When monoclinic SnSi4GeC4 (space group #8) is calculated with HISS, the calculated band-gap energy is 0.00 eV. We ran CHGNet 0.3.0+D3(BJ) (machine-learned potential) on SbI3Br2Cl6 (space group P-1) (remark: without LO-TO splitting) and found that its top zone-centre optical mode is 317 cm⁻¹. We ran DFT-r2SCAN on monoclinic CsKLi2ZrSe4 (space group #3) (ε_[100] = -3%, uniaxial) and found that its min. optical phonon freq. at Γ (imag. as negative) is 29.49 cm⁻¹, its ε∞ (isotropic average) is 3.818 and its direction-averaged n(0) is 1.954. We ran EAM (force field) on Mg4Co (space group I4/m) and found that its atomic volume is 20.3 A^3/atom. When trigonal SnGeSi4 (space group #156) (ε_[0001] = -0.8%, uniaxial) is calculated with DFT-HSE06 (remark: doubtful), the calculated band-gap energy is 0.25 eV. When wurtzite GaP (space group P63mc) (+1.5% biaxial strain in the (10-10) plane) is calculated with DFT-HSE06, the calculated band-gap energy is 2.00 eV. Experimentally, GaP (P63mc) has a band gap of 2.19 eV (nanostructure, film, 10 K, photoluminescence excitation). When trigonal LiCaScF6 (space group #143) is calculated with PET-MAD-S 1.6 (machine-learned potential), the formation energy from the elements is -3.99 eV/atom. We ran DFT-PBEsol on trigonal CaLaAuCu (space group #156) (at the lattice parameters of CaLaIrCu) and found that its intrinsic resistivity at 300 K is 55.4 uOhm cm.